Simulation summary

When monoclinic NaTlPb₂Cl₈ (space group P2/m) is calculated with r2SCAN+rVV10, the energy above hull is 50 meV/atom, the cohesive energy is 3.04 eV/atom, the density is 4.43 g/cm³ and the formation energy with spin-orbit coupling is -1.293 eV/atom.
When KTlTaCl6 (space group P-31c) is calculated with r2SCAN+rVV10, the site moments (Ta) is 0.55 μB.
When CuCoFeF6 (space group P42nm) is calculated with r2SCAN+U, the field gradient Vzz (Cu) is 23.3 ×10²¹ V/m², the field gradient's asymmetry (Cu) is 0.25, the quadrupole coupling size (Cu) is 124 MHz, the highest NQR line (Cu) is 62.6 MHz, the field gradient Vzz (Co) is -9.31 ×10²¹ V/m² and the field gradient's asymmetry (Co) is 0.32.
When orthorhombic PbYCuTe₃ (space group Cmcm) is calculated with DFT (r2SCAN), the r2SCAN gap without the coupling is 0.72 eV.
When CaFeRuGe2 (space group I-4m2) is calculated with DFT (r2SCAN), the interband ε2 (3 eV) is 15 and the interband ε2 (5 eV) is 7.1.
We ran r2SCAN+rVV10 on orthorhombic Yb₂CdSb₂ (space group Cmc2₁) and found that its reflectance (450 nm) is 48 %, its reflectance (550 nm) is 38 %, its reflectance (633 nm) is 34 % and its reflectance (650 nm) is 34 %.
When monoclinic SrFe₂(SeO₃)₄ (space group P2/m) is calculated with r2SCAN+U, the formation energy is -1.45 eV/atom.
We ran DFT (r2SCAN) on Ti2TaNb3 (space group P-1) and found that its electrons per atom (filled shells, Ti 3d) is 2.8, its band centre from the Fermi level (filled shells, Ti 3d) is -1.22 eV, its electrons per atom (filled shells, Ta 5d) is 4.0, its band centre from the Fermi level (filled shells, Ta 5d) is -1.68 eV, its electrons per atom (filled shells, Nb 4d) is 4.4 and its band centre from the Fermi level (filled shells, Nb 4d) is -1.63 eV.
When orthorhombic La₂CoS (space group Cmcm) is calculated with r2SCAN+rVV10, the plasma frequency is 2.72 eV, the rms Fermi velocity is 4.26 ×10⁵ m/s, the resistivity times mean free path is 31.6 ×10⁻¹⁶ Ω m², the lowest plasma frequency is 0.46 eV, the highest plasma frequency is 3.45 eV and the resistivity times mean free path along best axis is 20.0 ×10⁻¹⁶ Ω m².
We ran DFT (r2SCAN) on triclinic Th₃PuN₆ (space group P1̄) and found that its nearest neighbours (Pu–N) is 2.09 Å and its nearest neighbours (Th–N) is 2.36 Å.
When cubic Ba₄CaB₃N₆ (space group Im3̄m) is calculated with DFT (r2SCAN) (remark: metallic, and in good metals electrons carry most of the heat), the bulk over shear modulus is 2.92, the longitudinal sound speed is 4.83 km/s, the transverse sound speed is 2.34 km/s, the mean sound speed is 2.63 km/s, the Debye temperature is 301 K and the minimum lattice thermal conductivity is 0.78 W/(m K).
When tetragonal Ni₅Te₄ (space group I4/m) is calculated with DFT (r2SCAN), the electrons per atom (filled shells, Ni 3d) is 8.9, the band centre from the Fermi level (filled shells, Ni 3d) is -1.95 eV, the electrons per atom (filled shells, Te 5s) is 1.9, the band centre from the Fermi level (filled shells, Te 5s) is -12.28 eV, the electrons per atom (filled shells, Te 5p) is 4.3 and the band centre from the Fermi level (filled shells, Te 5p) is -4.32 eV.
We ran r2SCAN+rVV10 on Na3LaNp2Te6 (space group C2/m) and found that its electron effective mass is 0.46 m_e.
When tetragonal BiInSn₂Te₄ (space group I4̄m2) is calculated with r2SCAN+rVV10, the nearest neighbours (Sn–Te) is 3.15 Å, the nearest neighbours (Bi–Te) is 3.16 Å and the nearest neighbours (In–Te) is 3.17 Å.
When monoclinic CuCr₃O₈ (space group C2/m) is calculated with r2SCAN+SOC, the magnetic anisotropy constant is 0.053 MJ/m³, the magnetic anisotropy energy is 0.047 meV per magnetic atom and the spin magnetisation is 0.24 T.
When K3Tl(SeO4)2 (space group P-3m1) is calculated with DFT (r2SCAN), the volume is 18.3 Å³/atom.
When Mg2InVN4 (space group Pmn21) is calculated with DFT (r2SCAN), the bulk over shear modulus is 2.28, the longitudinal sound speed is 7.20 km/s, the transverse sound speed is 3.79 km/s, the mean sound speed is 4.23 km/s, the Debye temperature is 539 K and the minimum lattice thermal conductivity is 1.5 W/(m K).
Measurements on CaPdF6 (R-3) find a volume of 14.18 Å³/atom (diffraction). We ran DFT (r2SCAN) on trigonal CaPdF₆ (space group P3̄1c) and found that its volume is 14.1 Å³/atom.
When tetragonal TlAg₂VS₄ (space group I4̄2m) is calculated with DFT (r2SCAN), the electrons per atom (filled shells, Tl 6s) is 1.9, the band centre from the valence band top (filled shells, Tl 6s) is -4.60 eV, the electrons per atom (filled shells, Tl 6p) is 0.9, the electrons per atom (filled shells, Ag 4d) is 9.8, the band centre from the valence band top (filled shells, Ag 4d) is -3.72 eV and the electrons per atom (filled shells, V 3d) is 3.7.
We ran r2SCAN+rVV10 on orthorhombic C₁₀H₅N₃O₂ (space group Pna2₁) and found that its mean Bader basin volume (C) is 9.8 Å³, its mean Bader basin volume (H) is 5.6 Å³, its mean Bader basin volume (O) is 16.0 Å³ and its mean Bader basin volume (N) is 16.7 Å³.
When rhombohedral Sr₂La₂CoW₂O₁₂ (space group R3̄m) is calculated with r2SCAN+U, the other spins edge below the valence band top is 0.35 eV and the other spins edge above the conduction band bottom is 0.18 eV.
When rhombohedral LiNbBr₆ (space group R3̄) is calculated with r2SCAN+rVV10, the mean Bader charge (Li) is 0.91 e, the mean Bader charge (Nb) is 2.17 e and the mean Bader charge (Br) is -0.51 e.
When hexagonal K₃Nb₃O₆(BO₃)₂ (space group P6̄2m) is calculated with r2SCAN shifted to the HSE06 gap, the refractive index at 589 nm (across c) is 2.06 and the refractive index at 589 nm (along c) is 2.12.
When tetragonal WNiRh₂ (space group I4/mmm) is calculated with DFT (r2SCAN), the states at the Fermi level is 0.83 per eV per atom.
When (H3O)2C2O2N8 (space group C2/m) is calculated with r2SCAN+rVV10, the electrons per atom (filled shells, N 2p) is 2.9 and the band centre from the valence band top (filled shells, N 2p) is -4.83 eV.
We ran DFT (r2SCAN) on orthorhombic Ba₂AlGe₂ (space group Ibam) and found that its nearest neighbours (Al–Ge) is 2.59 Å and its nearest neighbours (Ba–Al) is 3.38 Å.
We ran DFT (r2SCAN) on cubic HfCrRuAl (space group F4̄3m) and found that its volume is 15.5 Å³/atom.
We ran r2SCAN+rVV10 on cubic Cs₄SrSn₃Br₁₂ (space group Im3̄m) and found that its distance to the next valence band is 1.42 eV.
We ran r2SCAN+rVV10 on monoclinic CsThSe₂F (space group P2₁/m) and found that its hole mass (along c) is 2.1 m_e, its hole mass (along b) is 2.2 m_e and its hole mass (normal to the bc plane) is 18 m_e.
Measurements on LuAuSn (F-43m) find a mean speed of sound of 2.217 km/s (polycrystal). When LuAuSn (space group F-43m) is calculated with DFT (r2SCAN), the bulk over shear modulus is 1.92, the longitudinal sound speed is 3.78 km/s, the transverse sound speed is 2.10 km/s, the mean sound speed is 2.34 km/s, the Debye temperature is 241 K and the minimum lattice thermal conductivity is 0.53 W/(m K).
We ran r2SCAN+rVV10 on rhombohedral Na₂ZrBr₆ (space group R3̄) and found that its electron density of states mass is 9.3 m_e, its effective density of conduction states at 300 K is 7.1e+20 per cm³, its distance to the next conduction band is 0.01 eV, its hole mass is 1.2 m_e, its hole density of states mass is 1.5 m_e and its effective density of valence states at 300 K is 4.8e+19 per cm³.
When rhombohedral C₁₈H₄₈Si₄Sn (space group R3) is calculated with r2SCAN+rVV10, the field gradient Vzz (Sn) is -2.03 ×10²¹ V/m² and the field gradient's asymmetry (Sn) is 0.00.